{"formula": "Y2AlSi2", "sg": "Immm", "experiment": "volume = 20.17 Å³/atom (diffraction)", "xc": "DFT (PBEsol)", "average volume per atom [Å^3/atom]": 19.8}
{"formula": "Co4Ir2Ni3", "sg": "C2/m", "xc": "PET-OMat-S (machine-learned potential)", "bulk modulus K [GPa]": 146}
{"formula": "SnGaAl5", "sg": "P4/mmm", "xc": "PET-OMAD-S (machine-learned potential)", "remark": "without LO-TO splitting", "highest-frequency Γ mode without LO–TO splitting [cm-1]": 262}
{"formula": "Bi2LuNaO6", "sg": "R3", "xc": "SevenNet-0 (machine-learned potential)", "remark": "without LO-TO splitting", "highest-frequency Γ mode without LO–TO splitting [cm-1]": 476}